Within r2SCAN, InAsO4 (space group P2_1/c) is found to have an atomic volume of 11 Å³/atom.

Within r²SCAN+U, ZnMnTeO6 (space group P4_2nm) is found to have an atomic volume of 10 Å³/atom.

Experimentally, Na2O (Fm-3m) has a volume of 14.25 Å³/atom (diffraction). antifluorite Na2O was studied in r²SCAN0, where its atomic volume equals 14 Å³/atom.

Within r²SCAN+rVV10, MgZn3O4 (space group Cm) is found to have an atomic volume of 12 Å³/atom.

When PbGeO3 (P2/c) is measured, the volume is 15.95 Å³/atom (diffraction). PbGeO3 (space group R-3) was studied in HSE06+D3, where its atomic volume equals 15 Å³/atom.

CdI2-type HfSe2 was studied in optB86b-vdW, where its atomic volume equals 25 Å³/atom.

double perovskite Ba2MnWO6 (space group Fm-3m) was studied in r2SCAN, where its atomic volume equals 14 Å³/atom.

Measurements on LiF (Fm-3m) find a volume of 8.17 Å³/atom (diffraction). Within r²SCAN0, LiF (space group Fm-3m) is found to have an atomic volume of 8 Å³/atom.

Experimentally, Ca4SmO(BO3)3 (Cm) has a volume of 12.76 Å³/atom (diffraction). Within r²SCAN+rVV10, Ca4SmO(BO3)3 (space group Cm) is found to have an atomic volume of 12 Å³/atom.

SnMo2O8 (space group P2/c) was studied in HSE06, where its atomic volume equals 12 Å³/atom.

Within r2SCAN, V3GaC2 (space group P6_3/mmc) is found to have an atomic volume of 11 Å³/atom.

BaC2 (space group C2/c) was studied in r2SCAN, where its atomic volume equals 24 Å³/atom.

Sr3Cu4Ge4 (space group Immm) was studied in r2SCAN, where its atomic volume equals 21 Å³/atom.

As measured, SiS2 (I-42d) has a volume of 21.34 Å³/atom (diffraction). tetragonal SiS2 (space group I-42d) was studied in r2SCAN, where its atomic volume equals 22 Å³/atom.

Within r2SCAN, K2SiAs2 (space group Ibam) is found to have an atomic volume of 30 Å³/atom.

Within r2SCAN, Sm2InTe (space group Cmcm) is found to have an atomic volume of 30 Å³/atom.

GdHIF (space group R-3m) was studied in r2SCAN, where its atomic volume equals 20 Å³/atom.

Experimentally, ZnTe (F-43m) has a volume of 28.22 Å³/atom (diffraction). Within r2SCAN, zinc-blende ZnTe is found to have an atomic volume of 29 Å³/atom.

Experimentally, MgB2 (P6/mmm) has a volume of 9.68 Å³/atom (diffraction). AlB2-type MgB2 (space group P6/mmm) was studied in r²SCAN+rVV10, where its atomic volume equals 10 Å³/atom.

Within r2SCAN, LaIrCu (space group Pnma) is found to have an atomic volume of 20 Å³/atom.

Within r2SCAN, CaGd4O7 (space group P-1) is found to have an atomic volume of 15 Å³/atom.

Within rev-vdW-DF2, La2SBr2 (space group R-3m) is found to have an atomic volume of 30 Å³/atom.

In the lab, ZnSb2O4 (P42/mbc) shows a volume of 15.28 Å³/atom (diffraction). schafarzikite-type ZnSb2O4 was studied in HSE06, where its atomic volume equals 16 Å³/atom.

Ba4SiP4 (space group P-43n) was studied in HSE06, where its atomic volume equals 31 Å³/atom.